FeO$_{6}$Pb$_{2}$Ta [C2/m]
functional: PET-OMat-S (machine-learned potential)
V/N: 13.0 Å³ per atom

IrNi$_{3}$Si$_{4}$ [Pmc2$_{1}$]
functional: PBE
formation energy per atom: -0.55 eV per atom

Mn$_{2}$Sb$_{2}$Sc [P-3m1], +2.4% isotropic strain within the (0001) plane
functional: PBE
near-Fermi-level density of states (DOS, window half-width ≈ 0.2 eV): 0.773 states/eV per atom
largest local magnetic moment (spin contribution): 3.437 μ_B

InLiO$_{2}$ [P6$_{3}$/mmc]
functional: vdW-DF-C09
remark: doubtful
hole eff. mass (directional harmonic avg.): 1.892 mₑ

LiCoMnO4 [Imma]
functional: r2SCAN
magnetic moment: 0.43 μB/atom

AlAsGaP [Pmc2$_{1}$], at 1.5 GPa
functional: PBEsol
a-axis length: 3.898 Å
lattice parameter b: 6.747 Å
c lattice constant: 6.420 Å
density: 3.985 g/cm3
average nearest-neighbour interatomic distance: 2.372 Å
shortest As nearest-neighbour distance: 2.424 Å

Al$_{2}$AsP [P3m1]
functional: GW (G₀W₀@PBE)
theoretical E$_{g}$: 2.42 eV

Ca3CTe [Pm-3m]
functional: PBEsol
remark: without LO-TO splitting
highest optical phonon frequency at Γ: 356 cm⁻¹

AlBiSb$_{2}$Te$_{6}$ [R3m], +1.6% isotropic strain within the (0001) plane
functional: r2SCAN+D3(BJ)
elastic strain energy: 3.748 meV per atom
mean in-plane stress (negative in compression): 1.177 GPa

HfSe$_{2}$ [P6$_{3}$/mmc]
functional: rev-vdW-DF2
energy difference ΔE with respect to the octahedral 1T phase: 186.6 meV per atom

AsGaIn$_{4}$P$_{4}$ [Imm2]
functional: PBE
a-axis length: 4.177 Å
lattice parameter b: 4.177 Å
c lattice constant: 29.63 Å
density: 4.675 g/cm3
average nearest-neighbour interatomic distance: 2.543 Å

AlN$_{2}$Sc [R-3m], at the lattice parameters of InAlN$_{2}$
functional: LDA
elastic modulus C$_{33}$: 453.8 GPa
elastic modulus C$_{44}$: 97.61 GPa
ν (Hill average): 0.222
polycrystalline longitudinal elastic wave velocity v$_{l}$: 9.063 km s⁻¹
S-wave velocity of the polycrystalline material: 5.421 km s⁻¹
Debye temperature (elastic): 822.4 K

GeO$_{6}$SrTi$_{2}$ [P4/mmm]
functional: MACE-MPA-0 (machine-learned potential)
V/N: 12.1 Å³ per atom

C$_{3}$Si$_{2}$Ti [P3m1]
functional: PBEsol
a-axis length: 3.147 Å
c lattice constant: 15.64 Å
density: 3.469 g/cm3
average nearest-neighbour interatomic distance: 1.910 Å

chromite (Cr$_{2}$FeO$_{4}$), +1% isotropic strain within the (001) plane
functional: r2SCAN+rVV10
remark: doubtful
near-Fermi-level density of states (DOS, window half-width ≈ 0.4 eV): 0.385 states/eV per atom
spin polarization near E$_{F}$: 98.86 %

WS2 [P63/mmc], +4.5% shear strain between [11-20] and [0001]
functional: PBE+D3(BJ)
hole eff. mass (directional harmonic avg.): 0.634 mₑ
elastic strain energy: 2.268 meV per atom
shearing stress (τ): 0.862 GPa
lab value: WS2 (single layer, P63/mmc): hole mass 0.4 m_e (monolayer, film, 110 K, ARPES)

MoSSe$_{3}$W [P3m1], uniaxial [0001] strain of +1.5%
functional: rev-vdW-DF2
hole eff. mass (directional harmonic avg.): 0.980 mₑ
elastic strain energy: 0.504 meV per atom
σ$_{uniaxial}$ (tensile > 0): 0.663 GPa

Se$_{4}$SnZr, freestanding sheet, strained -1% along both in-plane axes
functional: RPBE
near-Fermi-level density of states (DOS, window half-width ≈ 0.2 eV): 0.187 states/eV per atom

Al$_{2}$CaO$_{6}$Zr [R32], at 4.5 GPa
functional: PET-OMat-S (machine-learned potential)
V/N: 9.9 Å³ per atom

AlGa$_{2}$LuS$_{6}$ [R3], +1.5% isotropic strain within the (0001) plane
functional: PBEsol
V/N: 19.5 Å³ per atom

SSeSn [P3m1], -2.4% isotropic strain within the (0001) plane
functional: r2SCAN+D3(BJ)
out-of-plane strain ε$_{⊥}$ for the (0001) orientation: 1.802 %

Ca$_{2}$ClFeO$_{3}$, freestanding sheet, strained -2% along both in-plane axes
functional: PBE
remark: doubtful
elastic strain energy: 8.355 meV per atom

Al$_{3}$As$_{2}$P [Imm2], uniaxial ε_[100] = +2%, ε$_{⊥}$ = 0
functional: PET-OMat-S (machine-learned potential)
elastic strain energy: 3.816 meV per atom
σ$_{uniaxial}$ (tensile > 0): 2.630 GPa

Ge$_{3}$Si$_{2}$Sn [Imm2], +2.4% isotropic strain within the (001) plane
functional: MACE-MPA-0 (machine-learned potential)
elastic strain energy: 7.350 meV per atom
mean in-plane stress (negative in compression): 2.000 GPa

BiLiO$_{6}$Zr$_{2}$ [P4/mmm]
functional: PBE
formation energy per atom: -2.43 eV per atom

BiVBr6, sheet, +3% uniaxial strain along a shortest lattice vector, other dimensions held
functional: PBE
largest local magnetic moment (spin contribution): 1.924 μ_B
elastic strain energy: 2.390 meV per atom
uniaxial stress as force per unit width (positive for tension): 0.509 N/m

Hf3ZrO8 [P-42m], -1% uniaxial strain along [001]
functional: HSE06@PBE
theoretical minimum direct energy gap: 6.458 eV

LaLiO$_{6}$Ru$_{2}$ [P4/mmm]
functional: SCAN
near-Fermi-level density of states (DOS, window half-width ≈ 0.2 eV): 0.226 states/eV per atom
largest local magnetic moment (spin contribution): 1.383 μ_B

O$_{10}$SbTa$_{2}$V [Pm]
functional: LDA
V/N: 11.5 Å³ per atom

Ta2S5 [Cmmm]
functional: PBEsol
near-Fermi-level density of states (DOS, window half-width ≈ 0.2 eV): 0.534 states/eV per atom

Ag$_{3}$Cu$_{3}$Sn$_{2}$ [Pmm2], +2% isotropic strain within the (001) plane
functional: PBEsol
V/N: 16.4 Å³ per atom

OPb$_{2}$Se [P-4m2], at the lattice parameters of Pb$_{2}$OS
functional: rVV10
average nearest-neighbour interatomic distance: 2.739 Å
average distance from the Se site to its 4 nearest neighbors: 2.739 Å